{"compound": "HScSe", "space_group": "P6_3/mmc", "method": "DFT (PBE)", "volume [Å3/atom]": 14}
{"compound": "lead sulfide", "space_group": "P6_3/mmc", "method": "r2SCAN+rVV10", "volume [Å3/atom]": 26, "experiment": "PbS (Fm-3m): volume = 25.98 Å³/atom (200 K, diffraction)"}
{"compound": "Eu3Hg2", "space_group": "P4/mbm", "method": "r2SCAN meta-GGA", "volume [Å3/atom]": 32}
{"compound": "Na2S2O7", "space_group": "C2", "method": "r2SCAN meta-GGA", "volume [Å3/atom]": 15, "experiment": "Na2S2O7 (P-1): volume = 12.47 Å³/atom (diffraction)"}
{"compound": "Ag2HgSe4Sn", "space_group": "Pmn2_1", "method": "r2SCAN meta-GGA", "volume [Å3/atom]": 28, "experiment": "volume = 27.13 Å³/atom (diffraction)"}
{"compound": "alpha-cesium chloride", "method": "DFT (PBE)", "volume [Å3/atom]": 37, "experiment": "volume = 35.04 Å³/atom (diffraction)"}
{"compound": "AuNa2Sb", "space_group": "Cmcm", "method": "r2SCAN meta-GGA", "volume [Å3/atom]": 26, "experiment": "volume = 25.62 Å³/atom (diffraction)"}
{"compound": "potassium dithioferrate", "space_group": "C2/c", "method": "r2SCAN+rVV10", "volume [Å3/atom]": 24, "experiment": "volume = 24.80 Å³/atom (diffraction)"}
{"compound": "Lu4FeC3", "space_group": "Pm-3m", "method": "r2SCAN meta-GGA", "volume [Å3/atom]": 16}
{"compound": "MgBeSe2", "space_group": "Cmmm", "method": "HSE06 hybrid DFT", "volume [Å3/atom]": 23}
{"compound": "Sb2O3", "space_group": "Ama2", "method": "DFT (PBE)", "volume [Å3/atom]": 22, "experiment": "Sb2O3 (Fd-3m): volume = 17.10 Å³/atom (diffraction)"}
{"compound": "Cd3GaSb3", "space_group": "Cc", "method": "r2SCAN+rVV10", "volume [Å3/atom]": 30}
{"compound": "LiMn2F6", "space_group": "Pc", "method": "r2SCAN+U", "volume [Å3/atom]": 12}
{"compound": "rhombohedral praseodymium aluminate", "method": "r2SCAN meta-GGA", "volume [Å3/atom]": 11, "experiment": "volume = 10.78 Å³/atom (diffraction)"}
{"compound": "lithium triborate", "space_group": "P1", "method": "r2SCAN0", "volume [Å3/atom]": 8, "experiment": "LiB3O5 (Pna21): volume = 8.91 Å³/atom (273 K, diffraction)"}
{"compound": "Ca2Ni3O8", "space_group": "C2/m", "method": "r2SCAN+U", "volume [Å3/atom]": 11}
{"compound": "I3SSbTe4", "space_group": "P2_1/m", "method": "r2SCAN+D4", "volume [Å3/atom]": 36}
{"compound": "Au2P7", "space_group": "C2/m", "method": "r2SCAN meta-GGA", "volume [Å3/atom]": 20}
{"compound": "thallium oxyfluoride", "space_group": "Imm2", "method": "r2SCAN meta-GGA", "volume [Å3/atom]": 14}
{"compound": "CoNaO3Rb", "space_group": "Cmcm", "method": "r2SCAN+U", "volume [Å3/atom]": 14}
{"compound": "Au2Be", "space_group": "I4/mmm", "method": "r2SCAN meta-GGA", "volume [Å3/atom]": 14}
{"compound": "tetragonal BaCoS2", "space_group": "P4/nmm", "method": "r2SCAN meta-GGA", "volume [Å3/atom]": 22, "experiment": "volume = 23.32 Å³/atom (diffraction)"}
{"compound": "C6H3N2Br5", "space_group": "P1", "method": "PBE+D3", "volume [Å3/atom]": 19}
{"compound": "NaAlSiS4", "space_group": "I-4", "method": "DFT (PBE)", "volume [Å3/atom]": 23}